Simulation summary

We ran rigid-ion Morse (force field) on SnTiSr2O6 (P4/mcc, #124) and found that its volume is 12.8 Å3/atom.
We ran Stillinger-Weber (force field) on Hg6S2Se3Te (P3m1) and found that its volume is 27.9 Å3/atom.
We ran DFT (r2SCAN) on Ba2ScTaO6 (P4/mmm) (-2.4% biaxial strain in the (001) plane) and found that its volume is 13.6 Å3/atom.
When beta-Ge3N4 (P6_3/m, #176) (under uniaxial strain of +2.25% in the [1-100] direction) is calculated with DFT-PBEsol, the volume is 12.5 Å3/atom.
We ran PBE+U on macedonite (TiPbO3) ((110) plane strained biaxially by +0.8%) and found that its volume is 14.1 Å3/atom. Measurements on unstrained TiPbO3 (P4mm) find a volume of 12.66 Å³/atom (90 K, diffraction).
We ran DFT-PBE on MnRbTe2 (I-4m2, #119) ((100) plane strained biaxially by +2%) and found that its volume is 36.1 Å3/atom.
When GeSiN2O (Cm, #8) ((001) plane strained biaxially by +1.5%) is calculated with DFT-PBE, the volume is 13.5 Å3/atom.
We ran PBE+D3(BJ) on V2Hf3Se8Te2 (P3m1, #156) and found that its volume is 22.8 Å3/atom.
We ran DFT-PBEsol on Al5P4As (I-4) (-2% biaxial strain in the (001) plane) and found that its volume is 20.5 Å3/atom.
When IrScSi3 (I4mm, #107) is calculated with MACE-MPA-0 (machine-learned potential), the volume is 16.2 Å3/atom.
We ran DFT-PBE on Li4ZrS3O (Cmc21) and found that its volume is 17.7 Å3/atom.
We ran DFT-PBEsol on InSc2 (P6_3/mmc, #194) ((10-10) plane strained biaxially by -2.4%) and found that its volume is 21.6 Å3/atom.